Computed values

At the PBE level, HfZr2N3 (space group C2/m) (C2/m order with 44% unlike pairs) shows a density of electronic states g(E) within roughly 0.4 eV on either side of the Fermi level of 0.296 states/eV per atom. According to r2SCAN, IrNiCuAl3 (space group Cmcm) has a density of electronic states g(E) within roughly 0.4 eV on either side of the Fermi level of 0.381 states/eV per atom. When KCoF3 (P4/mmm) at ambient pressure is measured, the ordered moment is 3.33 μB (powder, for Co, neutron diffraction). At the PBEsol level, KCoF3 (space group P4/mmm) (under an applied pressure of 4.5 GPa) shows a density of electronic states g(E) within roughly 0.4 eV on either side of the Fermi level of 0.674 states/eV per atom and a maximum atom-resolved spin moment of 2.573 Bohr magnetons. According to PBEsol, ZrNbP (space group Pnma) has a density of electronic states g(E) within roughly 0.4 eV on either side of the Fermi level of 0.431 states/eV per atom. According to PBEsol, HfZrNbN3 (space group P-3m1) has a density of electronic states g(E) within roughly 0.4 eV on either side of the Fermi level of 0.386 states/eV per atom. According to PBE, Hf2GeNbO8 (space group Amm2) has a density of electronic states g(E) within roughly 0.4 eV on either side of the Fermi level of 0.111 states/eV per atom. At the PBEsol level, Sn3C2Ge (space group P63mc) shows a density of electronic states g(E) within roughly 0.4 eV on either side of the Fermi level of 0.197 states/eV per atom. At the r2SCAN+D3(BJ) level, ScB7P8 (space group Pmm2) shows a density of electronic states g(E) within roughly 0.4 eV on either side of the Fermi level of 0.115 states/eV per atom. According to LDA, Ti3VSi8 (space group Amm2) (-0.8% biaxial strain parallel to (001)) has a density of electronic states g(E) within roughly 0.4 eV on either side of the Fermi level of 0.362 states/eV per atom, a strain energy Es of 2.147 meV/atom and an average in-plane stress (tensile positive) of -3.243 GPa. At the WC level, GaB5P3As3 (space group P3m1) shows a density of electronic states g(E) within roughly 0.4 eV on either side of the Fermi level of 0.157 states/eV per atom. At the PBE level, TiCu3Al8 (space group C222) shows a density of electronic states g(E) within roughly 0.4 eV on either side of the Fermi level of 0.408 states/eV per atom. At the optB88-vdW level, TaMoS4 (space group P-3m1) (remark: doubtful) shows a density of electronic states g(E) within roughly 0.4 eV on either side of the Fermi level of 0.323 states/eV per atom. At the LDA level, TaVN2 (space group P-6) (at 6 GPa) shows a density of electronic states g(E) within roughly 0.4 eV on either side of the Fermi level of 0.213 states/eV per atom. At the vdW-DF2 level, Ir7Ge2Si2 (space group P3m1) shows a density of electronic states g(E) within roughly 0.4 eV on either side of the Fermi level of 0.515 states/eV per atom. According to PBE, Ti3TaNb4Ru8 (space group P4mm) (+1% biaxial strain in the (100) plane, other dimensions held) has a density of electronic states g(E) within roughly 0.4 eV on either side of the Fermi level of 0.798 states/eV per atom and an average in-plane stress (tensile positive) of 5.010 GPa. According to PBEsol, TaNbC2 (space group P-6) (+0.8% biaxial strain in the (0001) plane) (remark: doubtful: the cells may differ in a second way, such as a distortion that only some of them made, so their differences needn't come from the stated change) has a density of electronic states g(E) within roughly 0.4 eV on either side of the Fermi level of 0.580 states/eV per atom, a strain energy Es of 2.604 meV/atom and an average in-plane stress (tensile positive) of 3.219 GPa. At the r2SCAN level, Sb (space group I41/amd) shows a density of electronic states g(E) within roughly 0.4 eV on either side of the Fermi level of 0.516 states/eV per atom and a highest Gamma-point phonon wavenumber of the calculated cell of 91.55 1/cm. At the PBEsol level, Co5O8 (space group F-43m) (remark: doubtful) shows a density of electronic states g(E) within roughly 0.4 eV on either side of the Fermi level of 0.666 states/eV per atom and a spin polarization near the Fermi level of -55.01 %. At the TPSS level, θ-Al2Cu (space group I4/mcm) shows a density of electronic states g(E) within roughly 0.4 eV on either side of the Fermi level of 0.341 states/eV per atom. At the SCAN level, WMoN2 (space group P-6m2) (12% unlike-species pairs, P-6m2 ordering) shows a density of electronic states g(E) within roughly 0.4 eV on either side of the Fermi level of 0.438 states/eV per atom. According to PBEsol, Mn2SeTe (space group R3m) (NSP calculation) (remark: doubtful) has a density of electronic states g(E) within roughly 0.4 eV on either side of the Fermi level of 1.599 states/eV per atom. According to LDA, WNiSi4 (space group C2/m) has a density of electronic states g(E) within roughly 0.4 eV on either side of the Fermi level of 0.292 states/eV per atom. At the r2SCAN level, Co10NiIr (space group P3m1) shows a density of electronic states g(E) within roughly 0.4 eV on either side of the Fermi level of 0.819 states/eV per atom, a spin polarization near the Fermi level of -62.85 % and a maximum atom-resolved spin moment of 2.029 Bohr magnetons. Measurements on unstrained Mn2N (orthorhombic, Pbcn) find an ordered moment of 1.6 μB (for Mn, 120 K). According to PBE, ζ-Mn2N (+2.4% strain along [001], no Poisson relaxation) has a density of electronic states g(E) within roughly 0.4 eV on either side of the Fermi level of 0.737 states/eV per atom, a spin polarization near the Fermi level of 2.41 %, a maximum atom-resolved spin moment of 1.953 Bohr magnetons, a strain energy Es of 5.138 meV/atom and a uniaxial tensile stress (negative in compression) of 7.198 GPa.